Calculated properties

Task: estimate the r²SCAN+D4 result for AlAsCl$_{8}$ [F$\bar{4}$3m].
Answer: V/N 29.1 Å3/atom

Task: estimate the r²SCAN+rVV10 result for Cs3In2Br9 [P63/mmc].
Answer: V/N 34.8 Å3/atom

Q: What does DFT (r2SCAN) give for Th2Si [I4/m]?
A: The V/N is 27.3 Å3/atom.

Task: estimate the DFT (r2SCAN) result for BaCuO$_{6}$Si$_{2}$ [Pmmm].
Answer: V/N 9.9 Å3/atom
Measurements on BaCuO6Si2 (I41/acd) find a volume of 13.86 Å³/atom (diffraction).

Q: What does DFT (r2SCAN) give for cubic pyrochlore Ge$_{2}$O$_{7}$Sc$_{2}$?
A: The V/N is 10.1 Å3/atom.

Q: What does DFT (r2SCAN) give for MoNaNbO$_{6}$ [R3]?
A: The V/N is 12.8 Å3/atom.

Q: What does DFT (r2SCAN) give for Cl$_{2}$O$_{5}$Sc$_{2}$Sr$_{3}$ [I4/mmm]?
A: The V/N is 16.6 Å3/atom.

Task: estimate the r²SCAN+rVV10 result for MgWP2 [R-3m].
Answer: V/N 16.1 Å3/atom

Task: estimate the r²SCAN+rVV10 result for PtSnS [Pca21].
Answer: V/N 19.3 Å3/atom

Q: What does DFT (r2SCAN) give for Mg$_{2}$Pt$_{5}$Zn$_{3}$ [Cmmm]?
A: The V/N is 14.6 Å3/atom.

Q: What does DFT (r2SCAN) give for CdGe$_{2}$O$_{5}$ [P$\bar{1}$]?
A: The V/N is 11.2 Å3/atom.

Q: What does DFT (r2SCAN) give for Al4P2S3 [Cc]?
A: The V/N is 21.4 Å3/atom.

Q: What does DFT (r2SCAN) give for MoNP [P6$_{3}$mc]?
A: The V/N is 12.3 Å3/atom.

Task: estimate the DFT (r2SCAN) result for Ba$_{3}$HgPt [I4mm].
Answer: V/N 38.0 Å3/atom

Q: What does DFT (r2SCAN) give for NaHoTi2O6 [P21/m]?
A: The V/N is 10.9 Å3/atom.

Q: What does DFT (r2SCAN) give for KNbO3 [R3m]?
A: The V/N is 27.8 Å3/atom.
In the lab, KNbO3 (P4mm) shows a volume of 12.98 Å³/atom (diffraction).

Q: What does DFT (r2SCAN) give for RbAgF2 [Pmmn]?
A: The V/N is 17.7 Å3/atom.

Task: estimate the DFT (r2SCAN) result for AlBaHSi [P3m1].
Answer: V/N 21.2 Å3/atom

Q: What does r²SCAN+rVV10 give for AsBiSb [P3m1]?
A: The V/N is 28.9 Å3/atom.

Task: estimate the DFT (r2SCAN) result for CuS$_{2}$Y [Pnma].
Answer: V/N 20.7 Å3/atom
In experiments on CuS2Y (Pnma), the volume is 21.06 Å³/atom (diffraction).

Q: What does r²SCAN+rVV10 give for LiSi2P5 [C2/m]?
A: The V/N is 20.3 Å3/atom.

Q: What does DFT (r2SCAN) give for C$_{6}$CaY$_{2}$ [C2/m]?
A: The V/N is 14.3 Å3/atom.

Task: estimate the DFT (r2SCAN) result for KAsH2 [Imm2].
Answer: V/N 21.7 Å3/atom

Task: estimate the r²SCAN+rVV10 result for BaMgSnSe4 [I-4].
Answer: V/N 30.9 Å3/atom

Task: estimate the DFT (r2SCAN) result for Li2YRh2 [I4/mmm].
Answer: V/N 16.6 Å3/atom

Task: estimate the DFT (r2SCAN) result for silver subfluoride (Ag$_{2}$F) [P$\bar{3}$m1].
Answer: V/N 14.8 Å3/atom
In experiments on Ag2F (P-3m1), the volume is 14.56 Å³/atom (diffraction).

Q: What does r²SCAN+rVV10 give for PtTa [P4/mmm]?
A: The V/N is 16.5 Å3/atom.

Task: estimate the DFT (r2SCAN) result for NaLi3SiO4 [P42].
Answer: V/N 10.2 Å3/atom
Experiment gives NaLi3SiO4 (I41/a) a volume of 10.20 Å³/atom (293 K, diffraction).

Q: What does DFT (r2SCAN) give for ThRh3B [P-6m2]?
A: The V/N is 15.5 Å3/atom.

Task: estimate the r²SCAN+rVV10 result for Ta$_{6}$TiW [P4/mmm].
Answer: V/N 17.4 Å3/atom

Q: What does DFT (r2SCAN) give for P$_{16}$Th$_{12}$Y$_{3}$ [Im$\bar{3}$m]?
A: The V/N is 25.7 Å3/atom.

Task: estimate the DFT (r2SCAN) result for Ca3Ga2P4 [C2/c].
Answer: V/N 22.3 Å3/atom